With PBEsol, we obtain for MgMo2Pt3 in P4/mmm (remark: without LO-TO splitting) a maximum zone-center phonon frequency (no LO-TO splitting) of 289 1/cm.

Calculations on chalcopyrite CuAlS<sub>2</sub> in I-42d (+3% uniaxial strain parallel to [001]) with PBEsol (remark: without LO-TO splitting) yield a maximum zone-center phonon frequency (no LO-TO splitting) of 437 1/cm. When unstrained CuAlS2 (I-42d) is measured, the highest zone-centre phonon is 446 cm⁻¹ (single crystal, 300 K, Raman scattering).

Calculations on MgGeN2 in R3m with PET-MAD-S 1.6 (machine-learned potential) (remark: without LO-TO splitting) yield a maximum zone-center phonon frequency (no LO-TO splitting) of 854 1/cm.

With r²SCAN, we obtain for cubic TiOs<sub>2</sub>Si in Fm-3m (remark: without LO-TO splitting) a maximum zone-center phonon frequency (no LO-TO splitting) of 308 1/cm.

Calculations on tetragonal ordered Mg<sub>0.25</sub>Hg<sub>0.75</sub>Te in P-4m2 with PBEsol (remark: without LO-TO splitting) yield a maximum zone-center phonon frequency (no LO-TO splitting) of 256 1/cm.

With r²SCAN, we obtain for tetragonal La<sub>4</sub>SnSe<sub>3</sub> in I4/mmm (+0.8% uniaxial strain parallel to [100]) (remark: without LO-TO splitting) a maximum zone-center phonon frequency (no LO-TO splitting) of 172 1/cm.

Calculations on rhombohedral graphite (C) (-1% uniaxial strain parallel to [11-20]) with rVV10 (remark: without LO-TO splitting) yield a maximum zone-center phonon frequency (no LO-TO splitting) of 1574 1/cm. When unstrained C (diamond, Fd-3m) is measured, the highest zone-centre phonon is 1332 cm⁻¹ (single crystal, Raman).

Calculations on orthorhombic Hf<sub>4</sub>Nb<sub>4</sub>ZnIn in Cmmm with PET-OMat-S (machine-learned potential) (remark: without LO-TO splitting) yield a maximum zone-center phonon frequency (no LO-TO splitting) of 217 1/cm.